DFT results

We ran HSE06@PBE on ordered In0.5Al0.5N [P3m1] (under uniaxial strain of +1% in the [0001] direction) and found that its calculated energy band gap is 1.8 eV. In experiments on In0.5Al0.5N (alloy, wurtzite, P63mc), the optical gap is 2.56 eV (film, sputtered on sapphire, degenerate n-type 10^20-10^21 cm-3, Burstein-Moss shifted).

When zinc-blende BeO is calculated with RPBE, the calculated energy band gap is 6.9 eV. Experimentally, BeO (P63mc) has a band gap of 10.6 eV.

We ran DFT (PBE) on CdSnO3 [R32] (+3% biaxial strain in the (11-20) plane, other dimensions held) (remark: doubtful: the gap is so narrow that the bands may be crossed or inverted) and found that its calculated energy band gap is 0.1 eV. In the lab, unstrained CdSnO3 (Pnma) shows an optical gap of 3.0 eV (at an unstated temperature).

When WMo3Te8 [P-6m2] is calculated with HSEsol, the calculated energy band gap is 1.1 eV.